Calculations on Ti4Ir3Al (Im-3m) with GGA-PBE yield an energy of formation of -0.65 eV/atom.
Calculations on monoclinic HfNbS4 (#10) with r2SCAN meta-GGA yield an energy of formation of -1.44 eV/atom.
With r²SCAN+rVV10, we obtain for tetragonal Rb2TlPo6 (#123) an energy of formation of -0.45 eV/atom.
With r2SCAN meta-GGA, we obtain for rhombohedral RbSnF3 (#160) an energy of formation of -2.62 eV/atom.
Calculations on Ni7Ga8 (Pm-3m) with r2SCAN meta-GGA yield an energy of formation of -0.35 eV/atom.
Calculations on trigonal Ca3N (#164) with BEEF-vdW yield an energy of formation of -0.54 eV/atom.
With r2SCAN meta-GGA, we obtain for tetragonal HoRu2Si2 (#139) an energy of formation of -0.97 eV/atom.
Calculations on cubic TiRh8Cu3Sn4 (#221) with r2SCAN meta-GGA yield an energy of formation of -0.48 eV/atom.
Calculations on CuScO2 (Pnnm) (no spin) with r2SCAN meta-GGA yield an energy of formation of -2.36 eV/atom.
With r²SCAN+rVV10, we obtain for monoclinic SbAsS3 (#5) an energy of formation of -0.22 eV/atom.
Calculations on VCrP2 (P-6m2) with r2SCAN meta-GGA yield an energy of formation of -0.61 eV/atom.
Calculations on tetragonal Re2BeSi (#99) with r2SCAN meta-GGA yield an energy of formation of -0.31 eV/atom.
Calculations on beta-PbO (#57) with rev-vdW-DF2 yield an energy of formation of -1.18 eV/atom. Experiment gives PbO (Pbcm) a formation enthalpy of -218 kJ/mol (298 K, yellow form).
With r²SCAN+rVV10, we obtain for SnGeCl2F2 (Pc) an energy of formation of -1.71 eV/atom.
Calculations on tetragonal Re2Ga3Ge (#99) with GGA-PBE yield an energy of formation of 0.04 eV/atom.
Calculations on tetragonal Li2SrSnS4 (#121) with r²SCAN+rVV10 yield an energy of formation of -1.44 eV/atom.
With r2SCAN meta-GGA, we obtain for orthorhombic CaMgSi (#62) an energy of formation of -0.50 eV/atom.
With r2SCAN meta-GGA, we obtain for antiperovskite Fe3AgN an energy of formation of 0.04 eV/atom.
With rev-vdW-DF2, we obtain for rhombohedral BiIrTe (#146) an energy of formation of -0.19 eV/atom.
Calculations on Li2BaMg2Ge2 (R-3m) with r²SCAN+rVV10 yield an energy of formation of -0.51 eV/atom.
Calculations on OsPS (P21/c) with r2SCAN meta-GGA yield an energy of formation of -0.64 eV/atom.
With r²SCANh, we obtain for monoclinic WOBr3 (#5) an energy of formation of -1.08 eV/atom. Measurements on WOBr3 (phase not stated) find a formation enthalpy of -527 kJ/mol (single crystal).
With rev-vdW-DF2, we obtain for orthorhombic ordered Hf0.5Ti0.5F4 (#65) an energy of formation of -3.58 eV/atom.
Calculations on wurtzite GaN (P63mc) with r²SCAN+rVV10 yield an energy of formation of -0.71 eV/atom. When it is measured, the formation enthalpy is -0.67 eV per atom (a quantity whose measured values have been debated).
With r2SCAN meta-GGA, we obtain for hexagonal BaHgO2 (#182) an energy of formation of -1.73 eV/atom.
Calculations on tolovkite (IrSbS) (P213) with r2SCAN meta-GGA yield an energy of formation of -0.59 eV/atom.
With optB86b-vdW, we obtain for tetradymite-type Hf2PTe2 an energy of formation of -1.05 eV/atom.
Calculations on tetragonal Ca4YO4N (#139) with r²SCAN+rVV10 yield an energy of formation of -3.01 eV/atom.
Calculations on KBeAs (C2/m) with HSE06 hybrid DFT yield an energy of formation of -0.49 eV/atom.
Calculations on tetragonal ZrSn2O6 (#136) with r2SCAN meta-GGA yield an energy of formation of -2.45 eV/atom.
Calculations on CaP5 (P21/m) with GGA-PBEsol yield an energy of formation of -0.41 eV/atom.
With r2SCAN meta-GGA, we obtain for Na3BiMg2O6 (C2/m) an energy of formation of -2.02 eV/atom.